DFT results

Task: estimate the DFT-r2SCAN result for Zn2CaSb2 (space group P-3m1, #164) (-1% biaxial strain in the (0001) plane).
Answer: volume 25.1 Å³/atom
In experiments on unstrained Zn2CaSb2 (P-3m1), the volume is 25.50 Å³/atom (diffraction).

Q: What does DFT (LDA) give for half-Heusler LiZnAs (space group F-43m)?
A: The volume is 16.2 Å³/atom.

Task: estimate the PET-OMat-S (machine-learned potential) result for T2-Al2MgC2 (-2% uniaxial strain along [11-20]).
Answer: volume 11.4 Å³/atom
Measurements on unstrained Al2MgC2 (P-3m1) find a volume of 11.49 Å³/atom (298 K, diffraction).

Task: estimate the DFT-PBEsol result for B2 ZnAu (space group Pm-3m, #221) (-0.5% uniaxial strain along [111]).
Answer: volume 15.3 Å³/atom
In the lab, unstrained ZnAu (Pm-3m) shows a volume of 16.23 Å³/atom (diffraction).